| formula | space group | system | theory | remark | result | measured |
|---|---|---|---|---|---|---|
| ScHfZr6 | Amm2, #38 | vanadium-for-hafnium substitution, substituted fraction x = 1/4 | r2SCAN+D3(BJ)-ATM | - | average DOS within approximately ±0.4 eV of the Fermi level 0.921 states/eV per atom | - |
| Sc6CuAuAl4 | I4/mmm, #139 | - | r2SCAN+SOC | - | average DOS within approximately ±0.4 eV of the Fermi level 0.615 states/eV per atom | - |
| Fe2Co3Pt | P4/mmm | neutral Co vacancy (14-fold site), 24-atom cell | DFT (r2SCAN) | - | average DOS within approximately ±0.4 eV of the Fermi level 0.527 states/eV per atom; spin polarization near E_F -53.25 %; total spin magnetic moment of the cell 45.45 μ_B; maximum spin magnetic moment on a single atom 3.062 μ_B | - |
| MgCu2SnTe4 | P-42m, #111 | neutral copper monovacancy (V_Cu), 32-atom supercell | optB88-vdW | - | average DOS within approximately ±0.4 eV of the Fermi level 0.412 states/eV per atom | - |
| copper aluminate (CuAl2O4) | I41/amd, #141 | phosphorus-for-aluminum substitution (P_Al), substituted fraction x = 1/8 | PBEsol+SOC | - | average DOS within approximately ±0.4 eV of the Fermi level 0.431 states/eV per atom; total spin magnetic moment of the cell 1.98 μ_B; maximum spin magnetic moment on a single atom 0.396 μ_B; maximum absolute site-resolved orbital moment m_orb 0.106 μ_B | - |
| Cu3Sn | P63/mmc, #194 | - | HSE12s | - | average DOS within approximately ±0.4 eV of the Fermi level 0.210 states/eV per atom | - |
| CuFeSb | R3m, #160 | - | DFT-PBEsol | - | average DOS within approximately ±0.4 eV of the Fermi level 0.638 states/eV per atom; spin polarization near E_F -15.46 %; maximum spin magnetic moment on a single atom 2.577 μ_B | CuFeSb (P4/nmm): ordered moment = 1.5 μB (for Fe, neutron powder diffraction) |
| ordered In2.5Ga0.5N2As | P1, #1 | - | DFT (LDA) | - | average DOS within approximately ±0.4 eV of the Fermi level 0.079 states/eV per atom | - |
| Cs2TcBr4I2 | I4/mmm, #139 | neutral technetium monovacancy (V_Tc), 36-atom supercell | r2SCAN+SOC | doubtful: a missing or small moment may come from starting with too little spin, or none | average DOS within approximately ±0.4 eV of the Fermi level 0.766 states/eV per atom | - |
| La4PtNi2Pd | Pmm2, #25 | - | DFT (r2SCAN) | - | average DOS within approximately ±0.4 eV of the Fermi level 0.761 states/eV per atom; G_H 16.32 GPa; VRH Young's modulus 45.39 GPa; mixing enthalpy with respect to Pmm2 La4PtPd3 and Pmm2 La4PtNi3 9.842 meV per atom; Poisson's ratio from the Hill-averaged bulk and shear moduli 0.391; aggregate compressional wave velocity V_P 3.299 km/s | - |
| paramontroseite VO2 | Pnma | - | LDA+U | - | average DOS within approximately ±0.4 eV of the Fermi level 0.038 states/eV per atom; spin polarization near E_F 99.99 %; maximum spin magnetic moment on a single atom 1.050 μ_B | - |
| Nb4AlC3 MAX phase | - | tin-for-aluminum substitution (Sn_Al), 25% Sn-doped | rev-vdW-DF2 | - | average DOS within approximately ±0.4 eV of the Fermi level 0.336 states/eV per atom | - |
| Cu4NiAgAl6 | I4/mmm, #139 | - | revTPSS | - | average DOS within approximately ±0.4 eV of the Fermi level 0.225 states/eV per atom | - |
| ZrB2 | P-3m1 | Sc substituting for Zr, 1 in 18 | DFT (r2SCAN) | - | average DOS within approximately ±0.4 eV of the Fermi level 0.075 states/eV per atom | - |
| MgAg5Zn | P4/mmm, #123 | neutral silver antisite on the magnesium site (Ag_Mg), 28-atom supercell | N12 | - | average DOS within approximately ±0.4 eV of the Fermi level 0.305 states/eV per atom | - |
| Ti3InN2 | P63/mmc, #194 | neutral titanium monovacancy (V_Ti) (6-fold site), 48-atom supercell | DFT-PBEsol | - | average DOS within approximately ±0.4 eV of the Fermi level 0.494 states/eV per atom | - |
| In8N5As3 | P3m1, #156 | lead-for-indium substitution (Pb_In) (site 2 of 8), substituted fraction x = 1/24 | DFT (LDA) | - | average DOS within approximately ±0.4 eV of the Fermi level 0.143 states/eV per atom | - |
| GeSiC | Cm, #8 | boron-for-carbon substitution (B_C) (site 1 of 2), substituted fraction x = 1/12 | DFT (r2SCAN) | - | average DOS within approximately ±0.4 eV of the Fermi level 0.088 states/eV per atom | - |
| Ta2Ru3IrAl2 | P4mm, #99 | neutral tantalum antisite on the aluminum site (Ta_Al) (next to 8 Ru), 32-atom supercell | DFT-PBEsol | - | average DOS within approximately ±0.4 eV of the Fermi level 0.611 states/eV per atom | - |
| La2Rh4AgAs3 | C222 | Pd substituting for Rh (site 2 of 3), 1 in 12 | r2SCAN+SOC | - | average DOS within approximately ±0.4 eV of the Fermi level 0.545 states/eV per atom | - |
| L12 CrPt3 | Pm-3m, #221 | - | BLYP | - | average DOS within approximately ±0.4 eV of the Fermi level 1.151 states/eV per atom; spin polarization near E_F 55.83 %; maximum spin magnetic moment on a single atom 2.891 μ_B | ordered moment = 2.22 μB (for Cr, 300 K, ordered alloy) |
| La2Pd5Ge2 | P4/mmm, #123 | neutral palladium monovacancy (V_Pd) (12-fold site), 36-atom supercell | AM05 | - | average DOS within approximately ±0.4 eV of the Fermi level 0.471 states/eV per atom | - |
| CaMgScIn | F-43m, #216 | hafnium-for-scandium substitution (Hf_Sc), substituted fraction x = 1/8 | SOGGA | - | average DOS within approximately ±0.4 eV of the Fermi level 0.713 states/eV per atom | - |
| Ca8As5S | I-4, #82 | aluminum-for-arsenic substitution (Al_As) (site 2 of 2), substituted fraction x = 1/10 | DFT (r2SCAN) | - | average DOS within approximately ±0.4 eV of the Fermi level 0.049 states/eV per atom | - |
| IrNiO4 | I41md, #109 | - | DFT-PBEsol | - | average DOS within approximately ±0.4 eV of the Fermi level 0.648 states/eV per atom; spin polarization near E_F -1.28 %; maximum spin magnetic moment on a single atom 0.177 μ_B | - |
| Ba3In2Sn3 | P21/m, #11 | - | DFT (r2SCAN) | - | average DOS within approximately ±0.4 eV of the Fermi level 0.348 states/eV per atom | - |
| Y2Pt4NiAl3 | P-4m2, #115 | - | DFT-PBEsol | - | average DOS within approximately ±0.4 eV of the Fermi level 0.566 states/eV per atom | - |
| Sc3Hf2N4 | C2/m | F substituting for N (next to 3 Hf and 3 Sc), 1 in 12 | r2SCAN+rVV10+SOC | - | average DOS within approximately ±0.4 eV of the Fermi level 0.323 states/eV per atom | - |
| Na3B20 | Cmmm, #65 | neutral boron monovacancy (V_B) (site 4 of 6), 46-atom supercell | r2SCAN+D3(BJ)-ATM | - | average DOS within approximately ±0.4 eV of the Fermi level 0.064 states/eV per atom | - |
| Fe3Co3Ga2 | Pmmm, #47 | platinum-for-iron substitution (Pt_Fe) (next to 4 Fe and 4 Ga), 16.7% Pt-doped | DFT (LDA) | - | average DOS within approximately ±0.4 eV of the Fermi level 0.829 states/eV per atom; spin polarization near E_F -32.02 %; total spin magnetic moment of the cell 19.38 μ_B; maximum spin magnetic moment on a single atom 2.689 μ_B | - |
| Ba2Mg3AlGe4 | P-4m2, #115 | - | DFT-PBEsol | - | average DOS within approximately ±0.4 eV of the Fermi level 0.211 states/eV per atom | - |
| Ta3V2CN4 | P-6m2 | Ti substituting for Ta (site 1 of 2), 1 in 12 | DFT (r2SCAN) | - | average DOS within approximately ±0.4 eV of the Fermi level 0.442 states/eV per atom | - |